DFT results

At the DFT-HSE06 level, N2O2B3F11 [C2] shows a calculated least direct gap of 5.25 eV.
At the r2SCAN+U level, MnNi4O5 [R-3m] shows a calculated least direct gap of 2.90 eV.
Experiment gives SiSe2 (Ibam) a density of 3.65 g/cm³. At the DFT-HSE06 level, silicon diselenide [I-4] shows a calculated least direct gap of 3.32 eV, a density of 2.73 g/cm³ and an energy above competing phases of 20 meV/atom.
At the DFT-HSE06 level, ordered Hg0.5Cd0.5SiAs2 [I-4] shows a calculated least direct gap of 0.96 eV.
At the DFT-HSE06 level, ordered Mg0.5Cd0.5P2 [F222] shows a calculated least direct gap of 2.14 eV.
At the DFT-HSE06 level, AuBeAgSiTe4 [I-4] shows a calculated least direct gap of 1.32 eV, a density of 6.40 g/cm³ and an energy above competing phases of 26 meV/atom.
According to DFT-HSE06, CdAsP [I212121] has a calculated least direct gap of 1.79 eV.
Experiment gives CuGaO2 (R-3m) a band gap of 2.55 eV (powder, optical absorption). Experiment gives CuGaO2 (Pna21) a band gap of 1.47 eV (powder, diffuse reflectance absorption edge). At the DFT-HSE06 level, delafossite copper gallium oxide [R-3m] shows a calculated least direct gap of 3.88 eV and a calculated band gap with spin-orbit coupling of 2.49 eV.